Calculated properties

Formula & Symmetry & Case & experimental value & Functional & Remark & Result \\
\hline
Ca2TiNbO6 & P4/mmm & - & - & PBE & - & energy of formation -2.92 eV/atom \\
Sr3RuFeO6 & R-3c & - & - & PBE+U & - & volume 13.9 Å³/atom \\
ordered GeTe$_{0.5}$Se$_{0.5}$ & - & sheet, uniaxial strain of +2% parallel to the shortest primitive vector, no Poisson relaxation & - & PET-OMat-S (machine-learned potential) & - & energy relative to the unstrained cell 2.154 meV/atom; uniaxial stress, positive in tension 0.731 N/m \\
Mn6IrPt & P-6m2 & +1.5% biaxial strain in the (0001) plane & - & LDA & - & density of states at the Fermi level 0.747 states/eV per atom \\
Cu2InAlO4 & P-3m1 & - & - & MACE-MPA-0 (machine-learned potential) & - & bulk modulus 130 GPa \\
hexagonal-diamond Ge & P63/mmc & -1.5% uniaxial strain along [11-20] & - & PET-OMAD-S (machine-learned potential) & - & lowest optical phonon at the zone centre (negative if imaginary) 57.19 cm⁻¹ \\
ordered Sc$_{0.75}$Al$_{0.25}$N & Pmmm, No. 47 & - & - & HSE03 & - & calculated smallest direct gap 1.148 eV \\
MgTiO3 & P4mm & - & MgTiO3 (R-3): volume 10.25 Å³/atom (diffraction) & LDA & - & volume 11.7 Å³/atom \\
Sb2Te3 & R-3m & +2% biaxial strain in the (0001) plane & - & PBE+D3(BJ) & - & lowest optical phonon at the zone centre (negative if imaginary) 52.02 cm⁻¹ \\
2H-elemental silver & - & (0001) in-plane biaxial strain of -3.6%, no out-of-plane cell relaxation & - & GFN1-xTB (tight binding) & - & energy relative to the unstrained cell 43.20 meV/atom; mean in-plane stress, positive in tension -11.49 GPa \\
InSc$_{2}$YN$_{4}$ & P2/m, No. 10 & -0.5% uniaxial strain parallel to [001] & - & PBE & doubtful & mean electronic relative permittivity 10.10; long-wavelength refractive index (mean over directions) 3.178 \\
FePt$_{3}$ & Cmmm, No. 65 & +4.5% equibiaxial strain in (001) & - & PBEsol & - & longest distance from Fe to its first shell of neighbours 2.838 Å; strain normal to the (001) plane -2.807 % \\